DFT results

MgZnSSe [P-4m2], +1% biaxial strain in the (001) plane
functional: GGA-PBEsol
remark: without LO-TO splitting
highest-frequency Γ mode without LO–TO splitting: 371 cm-1

B3 beryllium telluride, shear strain of +1.5% between the [110] and [001] directions
functional: r²SCAN
remark: without LO-TO splitting
highest-frequency Γ mode without LO–TO splitting: 461 cm-1
observed: BeTe (F-43m): highest zone-centre phonon = 461 cm⁻¹ (film, Raman scattering)

SnHgCu2Se3Te [Cm, no. 8], (010) biaxial strain, ε∥ = -1.5%, ε⊥ = 0
functional: PET-OMAD-S (machine-learned potential)
remark: without LO-TO splitting
highest-frequency Γ mode without LO–TO splitting: 226 cm-1

GaScY2N4 [R3m, no. 160]
functional: GGA-PBEsol
remark: without LO-TO splitting
highest-frequency Γ mode without LO–TO splitting: 606 cm-1

9R perovskite barium metasilicate, [1-100] axis strained uniaxially by -1.5%
functional: r2SCAN+D4
remark: without LO-TO splitting
highest-frequency Γ mode without LO–TO splitting: 812 cm-1

Al4NPAs2 [Pm, no. 6]
functional: MACE-MPA-0 (machine-learned potential)
remark: without LO-TO splitting
highest-frequency Γ mode without LO–TO splitting: 588 cm-1

NbTa2AsN2 [Amm2, no. 38]
functional: HSE12s
remark: without LO-TO splitting
highest-frequency Γ mode without LO–TO splitting: 531 cm-1

Ir2Nb3Zr3 [R32, no. 155]
functional: MACE-MPA-0 (machine-learned potential)
remark: without LO-TO splitting
highest-frequency Γ mode without LO–TO splitting: 204 cm-1